Calculated properties

ordered TiNiSi<sub>0.75</sub>Ge<sub>0.25</sub> (No. 6) was studied in SevenNet-l3i5 (machine-learned potential), where its ΔH<sub>f</sub> equals -0.83 eV atom⁻¹.

The (110) facet of β-cobalt (4.9 Å film) was studied in EAM (force field), where its γ<sub>surf</sub> equals 2.98 J m-2. Experiment gives Co (Fm-3m) a mean surface energy of 2.282 J/m² (high temperature, near melting point).

Within DFT (PBEsol), the (110) facet of CsCl-type AlPd (10.9 Å film) (remark: doubtful: it includes the strain energy of another functional's geometry) is found to have a γ<sub>surf</sub> of 1.54 J m-2.

Within DFT (PBEsol), Ba<sub>2</sub>Hf<sub>2</sub>O<sub>9</sub>SrTi (No. 65) is found to have a ΔH<sub>f</sub> of -3.42 eV atom⁻¹.

A neutral nitrogen interstitial in ordered Ge<sub>0.5</sub>Si<sub>2.5</sub>N<sub>4</sub> (No. 6) (42-atom cell) was studied in DFT (LDA), where its total magnetization of the cell equals 1 Bohr magnetons and its largest on-site spin moment equals 0.467 Bohr magnetons.

The (111) facet of Cu (copper) (8.2 Å film) was studied in DFT (PBEsol), where its work function φ equals 4.89 eV. When it is measured, the work function is 4.94 eV (fcc, single crystal, (111) face, photoemission).

AsGe<sub>5</sub>P<sub>5</sub>Si (No. 8) was studied in PBE+D3(BJ), where its mean atomic volume equals 20.1 Å3/atom.

Within PET-OMat-S (machine-learned potential), Ni4GeSi3 (Pmm2) is found to have a ΔH<sub>f</sub> of -0.38 eV atom⁻¹.

CoFe<sub>3</sub>Ni<sub>2</sub> (No. 47) was studied in MEAM (force field) (remark: doubtful: it relaxed to a cell whose proportions differ from the given one's by over 8%; without LO-TO splitting), where its ω<sub>max</sub>(Γ) equals 272 cm-1.

Within PET-OMat-S (machine-learned potential), Cl<sub>8</sub>K<sub>4</sub>MnNa<sub>2</sub> (No. 139) is found to have a ΔH<sub>f</sub> of -1.88 eV atom⁻¹.

The (001) facet of monteponite (cadmium oxide) (11.8 Å film) was studied in DFT (PBEsol) (remark: doubtful), where its work function φ equals 4.97 eV.

A neutral tungsten-site vacancy in O<sub>4</sub>TiW (No. 30) (24-atom cell, from the pure elements) was studied in DFT (PBEsol), where its energy of formation equals 0.07 eV.

Within optB88-vdW+U, Pr<sub>2</sub>O<sub>2</sub>Se (praseodymium oxyselenide) (No. 164) is found to have an electronic density of states near the Fermi level (within about 0.2 eV) of 1.656 states/eV per atom, a degree of spin polarisation around E<sub>F</sub> of 100 % and a largest on-site spin moment of 1.926 Bohr magnetons.

Within DFT (PBEsol), L10 CuNi (remark: doubtful) is found to have an electronic density of states near the Fermi level (within about 0.2 eV) of 1.143 states/eV per atom.

Within DFT (PBE), the (100) facet of theta-alumina (5.8 Å film) is found to have a γ<sub>surf</sub> of 0.57 J m-2. In the lab, Al2O3 (phase not stated) shows a mean surface energy of 0.905 J/m² (polycrystal).

A neutral S-on-Te antisite in NbWS2Te2 (P-6m2) (24-atom cell, from the pure elements) was studied in PBE+D3(BJ), where its energy of formation equals -1.32 eV.

The (11-20) surface of SnCSi (P3m1) (7.3 Å film) was studied in DFT (PBEsol), where its γ<sub>surf</sub> equals 1.56 J m-2.

Within DFT (r2SCAN), the (010) facet of Cu<sub>2</sub>Ni (No. 71) (3.5 Å film) is found to have a mean nearest-neighbour distance of 2.416 Å, a film thickness (nucleus to nucleus) of 1.793 Å and a closest atom–atom distance of 2.416 Å.

Within DFT (LDA), the (11-20) surface of InGaSbBi (R3m) (6.8 Å film) is found to have a γ<sub>surf</sub> of 0.50 J m-2.

H<sub>6</sub>LaO<sub>6</sub>Y (No. 174) was studied in DFT (r2SCAN) (remark: doubtful: it includes the strain energy of another functional's geometry), where its energy of mixing ΔE<sub>mix</sub> (reference states: LaH<sub>3</sub>O<sub>3</sub> and YH<sub>3</sub>O<sub>3</sub>, both in space group P63/m) equals 11.02 meV atom⁻¹.

Within rev-vdW-DF2, Sn2Sb4S3Te5 (Pm) is found to have a crystal density of 5.812 g cm⁻³, a mean nearest-neighbour distance of 2.855 Å, a lattice parameter a of 7.118 Å, a lattice parameter b of 4.195 Å, a c-axis lattice parameter of 14.26 Å and an interaxial angle β in the conventional cell of 102.0 degrees.

Within DFT (PBE), MnP-type palladium monogermanide (No. 62) is found to have a lattice parameter a of 5.870 Å, a lattice parameter b of 3.556 Å, a c-axis lattice parameter of 6.340 Å, a crystal density of 8.986 g cm⁻³, a mean nearest-neighbour distance of 2.519 Å and a closest atom–atom distance of 2.519 Å. Measurements on PdGe (Pnma) find a = 5.782, b = 3.481, c = 6.259 Å (diffraction, on the paper's own axes).

Within HSE06+D3(BJ), the (010) facet of CdHg<sub>2</sub>Te<sub>3</sub> (No. 44) (20.7 Å film) is found to have a valence band maximum below the vacuum level of 5.41 eV.

A two-dimensional structure of ordered InTe<sub>0.5</sub>Se<sub>0.5</sub> (No. 8) (1 layer) was studied in rev-vdW-DF2, where its valence band maximum below the vacuum level equals 5.85 eV.

The (100) facet of ordered In<sub>0.5</sub>Ga<sub>0.5</sub>As (No. 31) (8.3 Å film) was studied in DFT (PBEsol), where its valence band maximum below the vacuum level equals 4.97 eV.

Within HSE06@PBE, the (010) facet of ordered Sn<sub>0.5</sub>Si<sub>0.5</sub>O<sub>2</sub> (No. 65) (13.0 Å film) is found to have a calculated band gap of 3.09 eV.

Sc3BIn (R-3m) was studied in DFT (PBEsol), where its lattice parameter a equals 6.561 Å and its c-axis lattice parameter equals 8.027 Å.

Within DFT (LDA), the (100) surface of Sr4MgZnN4 (Cmmm) (5.4 Å film) is found to have a valence band maximum below the vacuum level of 2.57 eV.

Within HSE06@PBE, the (110) facet of sphalerite (zinc sulfide) (5.8 Å film) is found to have an electron affinity of 3.35 eV. Experiment gives it an electron affinity of 3.8 eV ((110) face, photoemission ionisation energy minus band gap).

Within LDA (VWN), SSeW (No. 160) is found to have a calculated band gap of 0.77 eV. Measurements on SSeW (R3m) find an optical gap of 1.77 eV (film, 1 layer, 295 K, micro-photoluminescence peak).

Within PBE+rVV10L, CoCu (R-3m) is found to have a net magnetization of 0.79 μB per atom.

Within DFT (PBEsol), the (11-20) facet of NiPdSi<sub>4</sub> (No. 166) (7.9 Å film) is found to have an electronic density of states near the Fermi level (within about 0.2 eV) of 0.286 states/eV per atom.